With hybrid DFT (HSE06), we obtain for Mn2SbVO6 (P21/c, #14) (remark: not the ground state) a formation energy of -2.0 eV/atom.

Calculations on InGa2AlS6 (C2/c, #15) with DFT (r2SCAN) yield a formation energy of -0.9 eV/atom.

Calculations on InSnSe3 (P-31m, #162) with PET-OMat-S (machine-learned potential) (remark: doubtful: it includes the strain energy of another functional's geometry) yield a formation energy of -0.4 eV/atom.

Calculations on Y2SiS (I41/amd) with hybrid DFT (HSE06) (remark: doubtful: it includes the strain energy of another functional's geometry) yield a formation energy of -1.6 eV/atom.

With DFT-PBEsol, we obtain for Zr2Ti3VN8 (Cm) a formation energy of -1.6 eV/atom.

Calculations on Sr2MoW3S12 (C2, #5) with DFT-PBEsol yield a formation energy of -0.8 eV/atom.

Calculations on MgScGa (P-62m) with DFT (LDA) (remark: doubtful: it includes the strain energy of another functional's geometry) yield a formation energy of -0.4 eV/atom.

Calculations on Hf2Au8Zn (Immm, #71) with DFT (r2SCAN) yield a formation energy of -0.4 eV/atom.

Calculations on CsK4CuBi2 (R-3m, #166) with BEEF-vdW yield a formation energy of -0.3 eV/atom.

With PET-OMAD-S (machine-learned potential), we obtain for Zr2VMo2Ir (Cmcm, #63) a formation energy of -0.4 eV/atom.

Calculations on RbInBr2 (C2/c, #15) with MACE-MPA-0 (machine-learned potential) (remark: doubtful: it relaxed to a cell whose proportions differ from the given one's by over 8%) yield a formation energy of -1.3 eV/atom.

With MACE-MPA-0 (machine-learned potential), we obtain for Bi2SbTe4 (Imma, #74) a formation energy of -0.2 eV/atom.

With DFT-PBEsol, we obtain for KPbP (P63mc, #186) a formation energy of -0.3 eV/atom.

With DFT (LDA), we obtain for Cr2GaC (R-3m, #166) (remark: doubtful: it includes the strain energy of another functional's geometry) a formation energy of -0.1 eV/atom.

With hybrid DFT (HSE06), we obtain for Sc3ZnN (R-3c, #167) (remark: doubtful: it includes the strain energy of another functional's geometry) a formation energy of -1.1 eV/atom.

With r²SCAN+rVV10, we obtain for As2OS2 (P1, #1) a formation energy of -0.5 eV/atom.

With DFT (r2SCAN), we obtain for Co2Cu2Ni (C2/m) a formation energy of 0.1 eV/atom.

With DFT-PBEsol, we obtain for TiVWFe5Co4 (P1, #1) a formation energy of -0.1 eV/atom.

Calculations on Bi3Sb3Se4S2Te3 (P1, #1) with r²SCAN+D3(BJ) yield a formation energy of -0.3 eV/atom.

Calculations on Hf2CuGa2 (P4/mbm, #127) with BEEF-vdW (remark: doubtful: it includes the strain energy of another functional's geometry) yield a formation energy of -0.4 eV/atom.

Calculations on SnSeS (Pc, #7) with rev-vdW-DF2 yield a formation energy of -0.3 eV/atom.

With LAK, we obtain for Ga2Al6N7P (P3m1, #156) (remark: doubtful: it includes the strain energy of another functional's geometry) a formation energy of -1.2 eV/atom.

With r²SCAN+rVV10, we obtain for BaNiGe (Pnma, #62) a formation energy of -0.6 eV/atom.

Calculations on MnCo2Sn (P4/mmm, #123) with MACE-MPA-0 (machine-learned potential) yield a formation energy of 0.0 eV/atom. In the lab, MnCo2Sn (Fm-3m) shows a formation enthalpy of -62.5 kJ/mol (give or take 0.029, at 298 K, by direct synthesis calorimetry).